With r²SCAN, we obtain for the point defect Mn_Ni in intermetallic NiCu2 in Fm-3m (1 of 8 replaced) a substitution energy of -0.06 eV. With r²SCAN, we obtain for the point defect Bi_Cd in ZnCdTe2 (zinc cadmium telluride) in P-4m2 (doped with 25% bismuth) (remark: doubtful: the moment doesn't fit the electron count, so bands are partly filled on this k-mesh) a theoretical largest Eg near the Fermi energy of 0.607 eV and a theoretical energy gap between occupied and unoccupied states of 0.000 eV. Calculations on the (10-10) surface of intermetallic IrCo in P63/mmc (6.9-Å-thick slab) with PBE (remark: not the ground state) yield a theoretical band gap of 0.00 eV. Calculations on ZrMoS3Te in P3m1 with PBE+D3(BJ) (remark: doubtful: the average over energy may be far from the value at the Fermi level itself, and can even change the other way) yield a DOS near EF (about ±0.4 eV) of 0.461 states/eV per atom. With PBE, we obtain for Bi2O2Se in I4/mmm an atomic volume of 19.1 Å3/atom. As measured, Bi2O2Se (I4/mmm) has a volume of 18.49 Å³/atom (diffraction). Calculations on HfZrCaBaO6 in F-43m with PBEsol yield a density ρ of 6.426 g/cc, a mean nearest-neighbor separation of 2.227 Å, a length of lattice vector a of 8.249 Å, a mean bond length at the Ba site for 12-fold coordination of 2.917 Å and a mean bond length at the Ca site for 12-fold coordination of 2.917 Å. With PBEsol, we obtain for AgO in P42/mmc (remark: doubtful) a formation enthalpy of -0.16 eV per atom. Experimentally, Ag2O2 (P21/c) has a formation enthalpy of -5.8 kcal/mol (298 K). Calculations on the (010) surface of Ta2O5 in Pmmn (6.6 Å film) with PBE yield an IP of 5.60 eV. With HSEsol, we obtain for the (110) surface of ThSiO4 in I41/amd (10.1-Å-thick slab) an IP of 8.10 eV. With RPBE+U, we obtain for TiInO3 (titanium indium oxide) in R3c a DOS near EF (about ±0.4 eV) of 0.352 states/eV per atom. Calculations on GeSi3C3Sn in P3m1 with PET-OMat-S (machine-learned potential) yield an elastic modulus C44 of 78.31 GPa. With PBE, we obtain for the point defect Co_Cu in CuAg3Cl4 (copper silver chloride) in P-43m (1 of 4 replaced) (remark: doubtful: the moment doesn't fit the electron count, so bands are partly filled on this k-mesh) a total magnetization of the cell of 2.37 μB and a maximum local spin moment of 2.159 μB. With LDA, we obtain for the (110) surface of intermetallic RuNiAl2 in P4/mmm (8.4-Å-thick slab) a workfunction of 5.08 eV. With HSEsol, we obtain for the (100) surface of InGa2As3 in Imm2 (6.1 Å film) a conduction band minimum below the vacuum level of 4.57 eV. Calculations on HfGeSi4N8 in I-4 with GFN1-xTB (tight binding) (remark: doubtful: the cell is unstable against strain in DFT) yield a Hill shear modulus of 60.84 GPa, a Hill Young's modulus EH of 163.3 GPa, an isotropic Poisson ratio (VRH) of 0.342, an aggregate compressional wave velocity VP of 7.126 km s⁻¹, a vt (polycrystal) of 3.492 km s⁻¹ and a Debye temperature from elastic constants of 520.3 K. Calculations on the (11-20) surface of GaAlPAs in P3m1 (7.9 Å film) with LDA yield an IP of 5.53 eV. With HSE06@PBE, we obtain for the (311) surface of Si (9.8 Å thick hydrogen-passivated film) a theoretical Eg^dir of 2.183 eV. Measurements on bulk Si (Fd-3m) find a smallest direct gap of 3.5 eV (single crystal, approximate). Calculations on the neutral point defect H_i in Sb4Te5Se in P1 (30-atom cell, chemical potentials of the pure elements) with LDA (remark: doubtful: it includes the strain energy of another functional's geometry) yield an E_f of 0.67 eV. Calculations on ZrHf3Sr2Ba2O12 in P4mm with optB86b-vdW (remark: doubtful: it includes the strain energy of another functional's geometry) yield an excess enthalpy over a mechanical mixture of P4/mmm BaSrHf2O6 and P4/mmm BaSrZr2O6 of 0.124 meV atom⁻¹. Calculations on Zr3NbC4 (zirconium niobium carbide) in R-3m with PBEsol yield a DOS near EF (about ±0.4 eV) of 0.250 states/eV per atom. With PBEsol, we obtain for the (010) surface of IrPtGeSi in P21/m (7.2 Å film) a DOS near EF (about ±0.2 eV) of 0.462 states/eV per atom. Calculations on the (100) surface of Ag2Se (silver selenide) in Cmcm (6.9-Å-thick slab) with HSE06@PBE yield a conduction band minimum below the vacuum level of 3.90 eV. With PBEsol, we obtain for the (110) surface of half-Heusler SnInLi (4.7-Å-thick slab) a specific surface energy of 0.49 J/m2. With PBEsol, we obtain for the neutral point defect As_Rh in Rh2As (rhodium arsenide) in Fm-3m (supercell size: 24 atoms, chemical potential limit: As-rich) an E_f of 1.50 eV.